DFT results

Q: What does MACE-MPA-0 (machine-learned potential) give for HfZrO4 [Pmmn]?
A: The formation energy is -3.59 eV/atom.

Q: What does PBEsol give for rhombohedral Na2PNbS6 [R3] (remark: doubtful: it includes the strain energy of another functional's geometry)?
A: The formation energy is -0.59 eV/atom.

Task: estimate the PBE+rVV10L result for orthorhombic W2TiMoSe8 [Pmm2] (remark: doubtful: it includes the strain energy of another functional's geometry).
Answer: formation energy -0.66 eV/atom

Task: estimate the PBE result for Sc2InAl2N5 [R3m].
Answer: formation energy -1.09 eV/atom

Q: What does PBE give for tetragonal CuNiAl [I4mm]?
A: The formation energy is -0.33 eV/atom.

Q: What does MACE-MPA-0 (machine-learned potential) give for monoclinic TiSnSe4 [P21/m] (remark: doubtful: it includes the strain energy of another functional's geometry)?
A: The formation energy is -0.68 eV/atom.

Task: estimate the PBE result for hexagonal TaVN2 [P-6] (remark: doubtful: it includes the strain energy of another functional's geometry).
Answer: formation energy -1.11 eV/atom

Q: What does SevenNet-0 (machine-learned potential) give for MgSnGeO5 [Amm2]?
A: The formation energy is -1.90 eV/atom.

Task: estimate the MACE-MPA-0 (machine-learned potential) result for trigonal Sn2Si4C5Ge [P3m1].
Answer: formation energy 0.32 eV/atom

Q: What does PET-OMat-S (machine-learned potential) give for tetragonal CrAu4 [I4/m]?
A: The formation energy is 0.00 eV/atom.

Task: estimate the RPBE+D3 result for In6As2PSb3 [P31m].
Answer: formation energy -0.15 eV/atom

Task: estimate the r2SCAN result for rhombohedral MgGeO3 [R32].
Answer: formation energy -2.33 eV/atom
When MgGeO3 (phase not stated) is measured, the formation enthalpy is -1208.3 kJ/mol (298 K).

Q: What does LDA give for orthorhombic PbHfS3 [Pnma]?
A: The formation energy is -1.27 eV/atom.

Q: What does r2SCAN give for rhombohedral Sn5SeTe4 [R-3m] (remark: doubtful: it includes the strain energy of another functional's geometry)?
A: The formation energy is -0.29 eV/atom.

Q: What does LDA give for La3YSc4O12 [Pm] (remark: doubtful: it includes the strain energy of another functional's geometry)?
A: The formation energy is -3.87 eV/atom.

Task: estimate the PET-OMat-S (machine-learned potential) result for tetragonal Cu2GeSe4 [I-42m].
Answer: formation energy -0.17 eV/atom

Q: What does MS2 give for LiAlSiGeO6 [C2] (remark: doubtful: it includes the strain energy of another functional's geometry)?
A: The formation energy is -2.43 eV/atom.

Q: What does LDA give for monoclinic SnGe2Si3N8 [Pm] (remark: doubtful: it includes the strain energy of another functional's geometry)?
A: The formation energy is -0.74 eV/atom.

Q: What does LDA give for trigonal InGaSe2 [P-3m1] (remark: doubtful: it includes the strain energy of another functional's geometry)?
A: The formation energy is -0.50 eV/atom.

Q: What does LDA give for orthorhombic CoNiP2 [Pmma]?
A: The formation energy is -0.54 eV/atom.

Task: estimate the SevenNet-l3i5 (machine-learned potential) result for mackinawite (FeS) [P4/nmm] (remark: doubtful: it includes the strain energy of another functional's geometry).
Answer: formation energy -0.55 eV/atom
As measured, FeS (phase not stated) has a formation enthalpy of -24 kcal/mol (298 K).

Task: estimate the PBEsol result for orthorhombic HfTiO4 [Pmc21].
Answer: formation energy -3.20 eV/atom
Experimentally, HfTiO4 (orthorhombic alpha-PbO2 type, disordered, Pbcn) has a formation enthalpy of -2034 kJ/mol (powder, 298 K, oxide-melt solution calorimetry with tabulated oxide enthalpies).

Task: estimate the rSCAN result for rhombohedral Rh3Co2Ni [R32] (remark: doubtful: it includes the strain energy of another functional's geometry).
Answer: formation energy 0.02 eV/atom

Q: What does PBE give for a two-dimensional crystal of BiSc2SbSe2Te4?
A: The formation energy is -0.77 eV/atom.